Computed values

At the DFT-PBE level, a sheet of SnBiSbTe4 (+3% uniaxial strain in its plane, at right angles to a shortest lattice vector, other dimensions held) shows an E_vac − E_CBM of 4.58 eV. At the PET-OMat-S (machine-learned potential) level, La2PtZn (space group P4/mmm) shows a ΔEf of -0.70 eV atom⁻¹. According to DFT (LDA), Sc3AlIn2N6 (space group C2/m) has a theoretical density of 5.997 g/cm³, a mean nearest-neighbor separation of 2.151 Å, a lattice parameter a of 9.954 Å, a unit cell dimension b of 4.442 Å, a lattice parameter c of 6.289 Å and a conventional-cell β of 108.7 °. According to DFT-PBE, Ti6AlSiC4 (space group P-6m2) has a lattice parameter a of 3.078 Å, a lattice parameter c of 18.18 Å, a theoretical density of 4.347 g/cm³, a mean nearest-neighbor separation of 2.221 Å, a shortest bond length from Al to its first coordination sphere of 2.896 Å and a maximum first-shell Al–neighbour separation r_max of 3.078 Å. In the lab, Ti3Si0.5Al0.5C2 (alloy, P63/mmc) shows a density of 4.35 g/cm³ (polycrystal, 298 K). At the SevenNet-l3i5+D3(BJ) (machine-learned potential) level, SrHfSe3 (space group P4mm) shows a V/N of 27.9 Å^3/atom. According to revPBE, CuAl2-type In2Cu (remark: doubtful: it includes the strain energy of another functional's geometry) has a ΔEf of 0.02 eV atom⁻¹. At the DFT-PBE level, LaV6Sn5 (space group R-3m) shows a calculated band gap on the k-point mesh, which may exceed the true gap (0 if below 0.1 eV) of 0.00 eV. According to DFT-PBE, Hf2Ti3CN4 (space group C2/m) (biaxial ε∥ = +3%, (100) plane) has an electronic DOS in a window of about ±0.2 eV centered on the Fermi energy of 0.362 states/eV per atom. According to GFN1-xTB (tight binding), brookite TiO2 (space group Pbca) has a V/N of 9.6 Å^3/atom. Experiment gives it a volume of 10.72 Å³/atom (diffraction). According to PET-OMat-S (machine-learned potential), BaSrMn2O6 (space group P-6m2) (remark: not the ground state) has a V/N of 13.8 Å^3/atom. At the DFT (LDA) level, LiLaSb2O7 (space group I-4m2) (-4.5% biaxial strain in the (001) plane, other dimensions held) shows a strain-induced change in total energy of 47.23 meV atom⁻¹ and an average in-plane normal stress (+ tensile, − compressive) of -13.52 GPa. According to DFT-PBEsol, ZrTiO4 (space group Cm) (biaxial ε∥ = -1.2%, (010) plane) has a maximum first-shell Ti–neighbour separation r_max of 2.135 Å and an out-of-plane strain normal to (010) of 0.947 %. At the DFT-PBE level, Ba2FeNbO6 (space group P4/mmm) (biaxial ε∥ = -1.6%, (110) plane) shows a calculated band gap Eg of 0.00 eV. According to DFT-PBE, Ta2NbWAl12 (space group Pmmm) (P = 20 GPa) (remark: doubtful) has an electronic DOS in a window of about ±0.4 eV centered on the Fermi energy of 0.200 states/eV per atom. At the DFT-PBEsol level, SiSn (space group Pmma) (biaxial ε∥ = -0.8%, (001) plane) shows a strain-induced change in total energy of 1.278 meV atom⁻¹ and an average in-plane normal stress (+ tensile, − compressive) of -0.862 GPa. At the DFT-PBEsol level, Sn2Pb3Si3 (space group P3m1) shows a ΔEf of 0.22 eV atom⁻¹. At the DFT-PBEsol level, InGaAl2Sb4 (space group Pm) (ε_[001] = -0.5%, uniaxial) shows a V/N of 30.3 Å^3/atom. At the MACE-MPA-0 (machine-learned potential) level, Y3AlN4 (space group Cm) shows a V/N of 16.0 Å^3/atom. According to DFT-PBEsol, Ga2AlAs3 (space group Imm2) (ε_[010] = +3%, uniaxial) has a strain-induced change in total energy of 6.397 meV atom⁻¹ and a tension-positive uniaxial stress of 2.981 GPa. At the SevenNet-l3i5 (machine-learned potential) level, HfGeO4 (space group P-4m2) shows a lowest ω_opt(Γ) (< 0 if imaginary) of -79.59 cm-1. At the DFT-PBE level, K2ReI6 (space group Fm-3m) (remark: not the ground state) shows an isotropic aggregate VP of 1.792 km/s, a speed of sound (shear waves, polycrystal) of 0.924 km/s and a Debye temperature derived from elastic moduli of 88.37 K. At the DFT-PBEsol level, GeSi2 (space group P-3m1) (biaxial ε∥ = +1%, (0001) plane) shows an average electron effective mass of 0.27 m0. At the DFT-PBEsol level, CsCl-type SiRu (remark: without LO-TO splitting) shows a top zone-centre optical mode of 242 cm-1. According to GW (G₀W₀@PBE), BaO (space group P4/nmm) has a calculated band gap Eg of 4.56 eV. When BaO (rocksalt, Fm-3m) is measured, the band gap is 4.0 eV.